DFT results

According to optB88-vdW, Ca2N [R-3m] has a bulk modulus of 37 GPa. Measurements on it find a bulk modulus of 45 GPa (synchrotron powder XRD in a diamond-anvil cell at room temperature).
At the optB88-vdW level, KTP-type rubidium titanyl phosphate shows an isotropic shear modulus of 51.8 GPa, an isotropic Young's modulus of 129 GPa, an isotropic Poisson's ratio of 0.249, an elastic constant C11 of 159 GPa, an elastic constant C12 of 42.8 GPa and an elastic constant C13 of 47.5 GPa.
At the BEEF-vdW level, anatase TiO2 [I41/amd] shows a formation energy of -3.04 eV/atom. Experimentally, it has a formation enthalpy of -938.7 kJ/mol (anatase, 298.15 K).
According to r²SCAN+rVV10, NaAsSe2 [Pbca] has a lattice constant a of 5.810 Å, a lattice constant b of 24.042 Å and a lattice constant c of 11.817 Å. In the lab, NaAsSe2 (Pbca) shows a = 5.83, b = 24.27, c = 11.82 Å (diffraction, on the paper's own axes).
According to PBE0, MgCu2-type V2Zr has a volume of 17.8 Å³/atom. Experiment gives it a volume of 17.09 Å³/atom (diffraction).
According to QSGW with the vertex, Sn2ZnNa2S6 [Fdd2] (geometry: r2SCAN-rVV10) has a calculated band gap of 3.72 eV. Measurements on Sn2ZnNa2S6 (Fdd2) find a band gap of 2.71 eV (orthorhombic).
According to HSE06+D3, cubic magnesium stannide has a calculated band gap of 0.30 eV. When Mg2Sn (Fm-3m) is measured, the band gap is 0.21 eV (antifluorite, 298 K).
At the PET-MAD (a learned potential that was trained on r²SCAN), at its own relaxed structure and not DFT's level, zinc-blende beryllium sulfide [F-43m] shows a volume of 14.4 Å³/atom.
According to r²SCAN, Mg4Nb2O9 [P-3c1] has a static dielectric constant of 13.0. Experimentally, it has a static permittivity of 11 (ceramic, at microwave frequency).
According to optB86b-vdW, Pb2RbCl5 [P21/c] has a lattice constant a of 8.987 Å, a lattice constant b of 7.952 Å, a lattice constant c of 12.490 Å and a cell angle β of 90.19 degrees.
According to r²SCAN+rVV10, Rb2Zn3(SeO3)4 [P21/c] has a formation energy of -1.36 eV/atom.
At the r²SCAN+rVV10 level, manganese phosphorus triselenide (MnPSe3) [R-3] shows a volume of 23.4 Å³/atom.